HSE06 run on GeSb2SeTe3, sheet (remark: doubtful: the step to a band edge, which was taken from another method's bands, may not hold here) finished: computed VBM–CBM gap = 0.47 eV
PBE run on BaFBr in F4̄3m, at 4 GPa finished: computed VBM–CBM gap = 5.57 eV; vs expt.: BaFBr (P4/nmm) at ambient pressure: optical gap 7.6 eV (excitation spectrum threshold)